{"compound": "CuZnSr2As2", "space_group": "P-6m2", "method": "DFT (r2SCAN)", "formation energy from the elements [eV per atom]": -0.86}
{"compound": "Pt2IrNb3", "space_group": "P4/mmm", "method": "hybrid DFT (HSE06)", "remark": "doubtful: it includes the strain energy of another functional's geometry", "formation energy from the elements [eV per atom]": -0.75}
{"compound": "ordered TiS1.25Se0.75", "space_group": "Pm", "method": "BEEF-vdW", "formation energy from the elements [eV per atom]": -1.26}
{"compound": "Al5Ge3", "space_group": "P1", "method": "DFT (PBEsol)", "formation energy from the elements [eV per atom]": 0.13}
{"compound": "Zn5MgS3Se3", "space_group": "P3m1", "method": "DFT (PBEsol)", "formation energy from the elements [eV per atom]": -0.83}
{"compound": "PdHf", "space_group": "P4/nmm", "method": "PET-OMat-S (machine-learned potential)", "formation energy from the elements [eV per atom]": -0.64, "measured": "PdHf (Cmcm): formation enthalpy -134.8 kJ/mol, or -0.6986 eV/atom (high-temperature mixing calorimetry at 1400 K)"}
{"compound": "FeCuSrB2", "space_group": "I-4m2", "method": "DFT (r2SCAN)", "formation energy from the elements [eV per atom]": 0.02}
{"compound": "Sc2MgSeSTe2", "space_group": "P1", "method": "DFT (r2SCAN)", "formation energy from the elements [eV per atom]": -1.40}